{"compound": "molybdenum silicide (Mo2Si)", "space_group": "P-62m", "method": "OFR2", "volume [Å³ per atom]": 14.4}
{"compound": "Ti-V-Ni-Zn compound Ti3VNiZn", "space_group": "Imm2", "method": "HSE06", "remark": "doubtful: it relaxed to a cell whose proportions differ from the given one's by over 8%", "density of states within about 0.4 eV of the Fermi level [states/eV per atom]": 0.588, "energy of mixing from Ti4NiZn and V4NiZn in the P4/mmm structure [meV/atom]": 59.97}
{"compound": "gallium arsenide (GaAs)", "system": "+3.6% uniaxial strain along [111], other dimensions held", "method": "N12-SX", "theoretical band gap [eV]": 0.97, "experiment": "unstrained GaAs (zincblende, F-43m): band gap = 1.42 eV (300 K, spectroscopic ellipsometry)"}
{"compound": "Ag4BC", "space_group": "P4/mmm", "method": "r2SCAN", "density of states within about 0.2 eV of the Fermi level [states/eV per atom]": 0.462}
{"compound": "Ga3AlN2Sb2", "space_group": "Cmm2", "method": "PBEsol", "lowest optical phonon at the zone centre (negative if imaginary) [cm⁻¹]": -251.8}
{"compound": "γ′-Co4N", "system": "-1% uniaxial strain along [111]", "method": "PBEsol", "net magnetic moment [μB per atom]": 1.23}
{"compound": "lithium barium scandium arsenide (LiBaScAs2)", "space_group": "I-4m2", "method": "MS2", "theoretical smallest direct gap [eV]": 1.138}
{"compound": "ZrGeO4", "space_group": "Cmmm", "system": "-2.25% uniaxial strain along [100]", "method": "r2SCAN", "longest distance from O to its first shell of neighbours [Å]": 2.114, "mean transverse strain [%]": 0.543}